First-principles data

Calculations on Na5As2H in R3m with r2SCAN meta-GGA yield a V/N of 22.2 Å3/atom.

With r2SCAN meta-GGA, we obtain for CsF5 in I4/mmm a V/N of 17.2 Å3/atom.

Calculations on LaRh5Pd2Ga9 in I4mm with r2SCAN meta-GGA yield a V/N of 15.5 Å3/atom.

Calculations on Rb2Pb2O3 in I2_13 with r2SCAN+rVV10 yield a V/N of 23.2 Å3/atom.

With r2SCAN+rVV10, we obtain for BiB3O6 in C2 a V/N of 10.4 Å3/atom. Measurements on it find a volume of 11.13 Å³/atom (diffraction).

Calculations on Pr2Ru3Rh3B4 in P6/mmm with r2SCAN+rVV10 yield a V/N of 13.4 Å3/atom.

Calculations on K2LiNbO4 in C2/m with r2SCAN meta-GGA yield a V/N of 16.8 Å3/atom.

Calculations on LiPbBi2 in P4/mmm with r2SCAN meta-GGA yield a V/N of 28.8 Å3/atom.

Calculations on Cu3InSe4 in P-4m2 with GGA-PBEsol yield a V/N of 21.8 Å3/atom.

Calculations on NbSe2I2 in P-1 with r2SCAN+rVV10 yield a V/N of 30.3 Å3/atom.

Calculations on RaBaPb in Pnma with HSE06 hybrid DFT yield a V/N of 47.7 Å3/atom.

With r2SCAN meta-GGA, we obtain for BaAl2Ge2 in I4/mmm a V/N of 23.8 Å3/atom. In experiments on it, the volume is 23.56 Å³/atom (diffraction).

Calculations on ZrS in P4/nmm with r2SCAN meta-GGA yield a V/N of 18.0 Å3/atom. Experimentally, it has a volume of 19.88 Å³/atom (diffraction).

With r2SCAN+rVV10, we obtain for TlZrTe3 in Pmmn a V/N of 29.9 Å3/atom.

Calculations on Zr2NiP2 in P6_3/mmc with r2SCAN meta-GGA yield a V/N of 16.1 Å3/atom.

With r2SCAN+D4, we obtain for LiLu2CuSe4 in P2_1/m a V/N of 22.7 Å3/atom.